Simulation summary

According to r2SCAN+rVV10, LiTlSe (space group P6<sub>3</sub>/mmc) has a cell volume per atom of 24.5 Å³ per atom.
At the r2SCAN+U level, brannerite-type magnesium metavanadate shows a cell volume per atom of 11.2 Å³ per atom. When MgV2O6 (C2/m) is measured, the volume is 11.28 Å³/atom (diffraction).
According to r2SCAN, LiHgMoO<sub>4</sub> (space group P-1) has a cell volume per atom of 15.3 Å³ per atom.
At the r2SCAN level, Ta<sub>4</sub>NiP<sub>2</sub> (space group Cmcm) shows a cell volume per atom of 15.0 Å³ per atom.
At the HSE06 level, NaLiCuSb (space group F-43m) shows a cell volume per atom of 18.0 Å³ per atom.
According to r2SCAN, LaOsO<sub>4</sub> (space group P2/c) has a cell volume per atom of 13.6 Å³ per atom.
According to r2SCAN, Ba<sub>2</sub>Fe<sub>2</sub>OTe<sub>2</sub>F<sub>2</sub> (space group I4/mmm) has a cell volume per atom of 21.4 Å³ per atom.
According to r2SCAN+rVV10, ZrGeO4 (space group I41/a) has a cell volume per atom of 10.4 Å³ per atom. In experiments on it, the volume is 10.41 Å³/atom (diffraction).
According to PBE, EuCuAs (space group I4<sub>1</sub>md) has a cell volume per atom of 21.3 Å³ per atom.
According to r2SCAN, Ba2LuO3Br (space group P4/nmm) has a cell volume per atom of 20.7 Å³ per atom.
According to r2SCAN+U, K<sub>2</sub>ScCrO<sub>4</sub> (space group P2/m) has a cell volume per atom of 12.8 Å³ per atom.
According to r2SCAN+U, ZnNi<sub>2</sub>WO<sub>6</sub> (space group R3) has a cell volume per atom of 10.6 Å³ per atom.
At the r2SCAN+U+rVV10 level, NaMnF<sub>4</sub> (space group P2/c) shows a cell volume per atom of 12.5 Å³ per atom. When NaMnF4 (P21/c) is measured, the volume is 12.81 Å³/atom (diffraction).
According to r2SCAN+rVV10, CaMn2As2 (space group I4/mmm) has a cell volume per atom of 20.1 Å³ per atom.
At the r2SCAN+rVV10 level, Ca5SiSb2 (space group Pnma) shows a cell volume per atom of 29.9 Å³ per atom.
According to r2SCAN, RuBeP (space group P4/nmm) has a cell volume per atom of 11.3 Å³ per atom.
According to r2SCAN, SiTeS (space group I2<sub>1</sub>2<sub>1</sub>2<sub>1</sub>) has a cell volume per atom of 28.8 Å³ per atom.
According to rev-vdW-DF2, SbBO<sub>3</sub> (space group R3c) has a cell volume per atom of 13.4 Å³ per atom.
At the r2SCAN+rVV10 level, Li<sub>2</sub>EuBe<sub>2</sub>Si<sub>2</sub> (space group R-3m) shows a cell volume per atom of 16.1 Å³ per atom.
According to r2SCAN, Fe5N4 (space group R3m) has a cell volume per atom of 11.0 Å³ per atom.
At the PBEsol level, Ba<sub>8</sub>LaFe (space group P-3m1) shows a cell volume per atom of 48.7 Å³ per atom.
According to r2SCAN, ordered GeAs<sub>0.5</sub>P<sub>1.5</sub> (space group Pnma) has a cell volume per atom of 23.2 Å³ per atom.
At the r2SCAN level, GdRh<sub>6</sub>Zn<sub>3</sub> (space group P6/mmm) shows a cell volume per atom of 16.0 Å³ per atom.
According to r2SCAN+U+rVV10, CrRuBr<sub>6</sub> (space group R3) has a cell volume per atom of 26.4 Å³ per atom.